Computed values

When Zr2As in Pnma, no. 62 is calculated with r²SCAN, the volume is 20 Å³/atom.

We ran r2SCAN+U on Lu2CuB4O10 in P21/c, no. 14 and found that its volume is 9 Å³/atom. In the lab, Lu2CuB4O10 (P21/c) shows a volume of 8.85 Å³/atom (diffraction).

We ran r²SCAN on K2Cd(TeO3)2 in R-3m, no. 166 and found that its volume is 18 Å³/atom.

When ScHf3Ir2 in Pmc21, no. 26 is calculated with r²SCAN, the volume is 20 Å³/atom.

When CsHgScSe3 in Cmcm, no. 63 is calculated with r2SCAN+rVV10, the volume is 29 Å³/atom.

We ran r²SCAN on HfNb3Co8 in R3m and found that its volume is 13 Å³/atom.

When LaYCr2C3 in Cm, no. 8 is calculated with r²SCAN, the volume is 14 Å³/atom.

When ScHfZr4Si4 in P4/m, no. 83 is calculated with r²SCAN, the volume is 19 Å³/atom.

We ran r²SCAN on PtGa in P63/mmc, no. 194 and found that its volume is 17 Å³/atom.

We ran r2SCAN+rVV10 on GeF4 in I-43m and found that its volume is 15 Å³/atom. In experiments on it, the volume is 16.50 Å³/atom (diffraction).

When Y2Mg2Ag in I4/mmm, no. 139 is calculated with r²SCAN, the volume is 25 Å³/atom.

When Mg2B in R3m, no. 160 is calculated with r²SCAN, the volume is 16 Å³/atom.

When WMo2Ru5 in Fmm2, no. 42 is calculated with r²SCAN, the volume is 14 Å³/atom.

We ran r2SCAN+rVV10 on Cs2MnU2Te6 in C2/m, no. 12 and found that its volume is 41 Å³/atom.

When MgCdSnF6 in P312, no. 149 is calculated with r²SCAN, the volume is 15 Å³/atom.

When Tl2ZrW3O12 in R-3m, no. 166 is calculated with r²SCAN, the volume is 16 Å³/atom.